{"compound": "NaAuSe", "space_group": "I4/m", "method": "r2SCAN", "calculated bandgap energy [eV]": 1.83}
{"compound": "LiAgB₂O₄", "space_group": "P1", "method": "r²SCAN+rVV10", "net magnetization [μB/atom]": 0.00}
{"compound": "LiMnSn₂S₆", "space_group": "C2/m", "method": "PBE", "ΔEf [eV per atom]": -0.60}
{"compound": "V₃CrSi₈", "space_group": "C222", "method": "r2SCAN", "ΔEf [eV per atom]": -0.37}
{"compound": "RbMn₂AsS", "space_group": "Cmmm", "method": "r²SCAN+rVV10", "average volume per atom [Å^3/atom]": 23.5}
{"compound": "BiSeBr (bismuth selenide bromide)", "space_group": "Pnma", "method": "r²SCAN+rVV10", "calculated bandgap energy [eV]": 1.87, "observed": "optical gap 1.5 eV (light polarised E parallel to c)"}
{"compound": "Sr₂ZnH₆", "space_group": "Fm-3m", "method": "r²SCANh", "net magnetization [μB/atom]": 0.00}
{"compound": "Be₅NiN₃", "space_group": "P-6m2", "method": "r2SCAN", "average volume per atom [Å^3/atom]": 7.9}
{"compound": "LiNbB₃", "space_group": "R-3m", "method": "r2SCAN", "net magnetization [μB/atom]": 0.00}
{"compound": "Li2MgSnS4", "space_group": "P21/c", "method": "HSE06 with spin-orbit coupling", "minimum direct gap minus fundamental gap from HSE06 with spin-orbit coupling [eV]": 0.00, "Eg(HSE06) − Eg(HSE06+SOC) [eV]": 0.00}
{"compound": "NaSrCo₂F₇", "space_group": "Imma", "method": "r2SCAN", "average volume per atom [Å^3/atom]": 13.3}
{"compound": "Sr3(BO3)As", "space_group": "P63/mmc", "method": "PBE", "mass per unit volume [g cm⁻³]": 4.11, "energy relative to competing phases [meV/atom]": -39, "crystal binding energy relative to isolated atoms [eV per atom]": 5.29}
{"compound": "Cs₂HgGe₄", "space_group": "Pmmn", "method": "r²SCAN+rVV10", "compression modulus [GPa]": 15}
{"compound": "Sc₂CBrCl", "space_group": "P3m1", "method": "r²SCAN+rVV10", "mass per unit volume [g cm⁻³]": 3.80, "energy relative to competing phases [meV/atom]": 3, "crystal binding energy relative to isolated atoms [eV per atom]": 5.49}
{"compound": "Ga₂SeS", "space_group": "R3m", "method": "r²SCAN+D4", "net magnetization [μB/atom]": 0.00}
{"compound": "CsCuO2", "space_group": "Cmcm", "method": "r2SCAN", "average volume per atom [Å^3/atom]": 23.3, "observed": "volume 21.59 Å³/atom (diffraction)"}